First-principles data

[r²SCAN] Ni8In3AuZn4 (space group Immm): average distance from In to its 12 nearest neighbors = 2.670 Å
[PBEsol] Ti2V2C3 (space group C2/m), (001) surface, film thickness 14.8 Å: avg. NN distance r_NN = 2.002 Å, separation of the film's two opposite outermost atomic planes = 13.14 Å, minimum atomic pair distance r_min = 1.899 Å
[r²SCAN+D3(BJ)] SiBiTe3 (space group P-31m), 2D sheet, thickness 1 layer: E_vac − E_VBM = 5.50 eV
[BEEF-vdW] Y2HfN3 (space group P-3m1), (11-20) surface, film thickness 10.0 Å: electronic density of states near the Fermi level (within about 0.2 eV) = 0.392 states/eV per atom
[r²SCAN] Ag4In4Se5S3 (space group P1): average electron effective mass = 0.09 m0
[r²SCAN] PtAu4Ag4 (space group I4/mmm), (001) surface, film thickness 8.2 Å (remark: doubtful: the k-mesh, or the interpolation on it, may be too coarse): electronic density of states near the Fermi level (within about 0.2 eV) = 0.284 states/eV per atom
[rVV10] Pb2SnBr6 (space group R-3m): unit cell dimension a = 4.426 Å, cell length c = 55.83 Å
[LDA] strontium oxyorthosilicate (space group P4/ncc) (remark: doubtful: it includes the strain energy of another functional's geometry): ΔE_f = -3.33 eV per atom
[LDA] PdAg4Zn5 (space group P4/mmm): calculated energy band gap = 0.00 eV
[r²SCAN] KRb5Br6 (space group Cm): average electron effective mass = 0.39 m0
[r²SCAN] α-caesium antimony chloride (space group P-3m1): unit cell dimension a = 7.631 Å, cell length c = 9.326 Å; vs lab value: a = 7.633, c = 9.345 Å
[PBEsol] TaSi2C3 (space group Cmc21): minimum optical phonon frequency ω_min at the Γ point (imaginary modes negative) = 123.8 cm^-1
[PBEsol] Mg2Sc2Zr (space group I4/mmm): calculated energy band gap = 0.00 eV
[HSE06] YPd6Cu6 (space group C2/m), neutral B interstitial, periodic cell with 26 atoms: electronic density of states near the Fermi level (within about 0.4 eV) = 0.255 states/eV per atom
[r²SCAN+SOC] Zr5InPb3 (space group P63/mcm), Hg at the In position, 1 out of 4: electronic density of states near the Fermi level (within about 0.4 eV) = 0.665 states/eV per atom
[r²SCAN] Ag2IrF6 (space group P-31m), neutral missing F atom, periodic cell with 27 atoms: spin polarization near the Fermi level = -70.47 %, net spin magnetisation per cell = 2 Bohr magnetons, maximum local spin moment = 0.456 Bohr magnetons
[PBEsol] Hf8MoW3Pb4 (space group I4/mmm): atomic volume = 20.0 Å3/atom
[BLYP+D3] CaZnSi2N4 (space group I-4), neutral missing Ca atom, periodic cell with 40 atoms: net spin magnetisation per cell = 2 Bohr magnetons, maximum local spin moment = 0.244 Bohr magnetons
[rMS-RPBEl] fluorite-type nickel disilicide: electronic density of states near the Fermi level (within about 0.4 eV) = 0.309 states/eV per atom
[HSE06] AlB2PAs2 (space group Imm2), (100) surface, film thickness 8.8 Å: electron affinity (EA) = 4.52 eV
[LDA] hexagonal zirconium(II) oxide, Rh at the Zr position (6-fold site), 1 out of 18: electronic density of states near the Fermi level (within about 0.4 eV) = 0.244 states/eV per atom
[LDA] MgLa2MoO6 (space group R-3), neutral missing La atom, periodic cell with 30 atoms: electronic density of states near the Fermi level (within about 0.4 eV) = 0.542 states/eV per atom, net spin magnetisation per cell = 0.000 Bohr magnetons, maximum local spin moment = 0.000 Bohr magnetons
[HSE06] PtPd2Te4Se2 (space group Cm), S at the Se position (next to 3 Pd), 1 out of 6 (remark: doubtful: the average over energy may be far from the value at the Fermi level itself, and can even change the other way): electronic density of states near the Fermi level (within about 0.4 eV) = 0.258 states/eV per atom
[LDA] Ti2In (space group I4/mmm): calculated energy band gap = 0.00 eV
[HSE06] In7P4Sb3 (space group P1), neutral missing Sb atom (site 1 of 3), periodic cell with 28 atoms: calculated energy of the lowest unoccupied state relative to the highest occupied state = 0.000 eV
[PBEsol] MgAs2O6 (space group P-31m): bulk elastic modulus = 143 GPa
[HSE06] GaAl4PAs4 (space group Cm): atomic volume = 22.4 Å3/atom
[HSE06] VPO4F (space group C2/c) (remark: doubtful): calculated widest DOS gap near the Fermi level E_F = 2.866 eV
[r²SCAN] Ir8Cu2Al5Ga (space group Amm2): atomic volume = 13.3 Å3/atom
[HSE06] BaSrW2O8 (space group I-4m2), neutral missing O atom (site 1 of 2), periodic cell with 36 atoms: average outward relaxation of the first-neighbor shell around the defect = 0.358 Å, maximum host-atom displacement = 0.372 Å
[r²SCAN+rVV10] Hf3S3Se2Te (space group P3m1) (remark: doubtful): electronic density of states near the Fermi level (within about 0.4 eV) = 0.155 states/eV per atom
[BEEF-vdW] manganese gallium nitride (space group R-3m), O at the N position, 1 out of 7: electronic density of states near the Fermi level (within about 0.4 eV) = 0.770 states/eV per atom, spin polarization near the Fermi level = -13.10 %, net spin magnetisation per cell = 19.79 Bohr magnetons, maximum local spin moment = 1.033 Bohr magnetons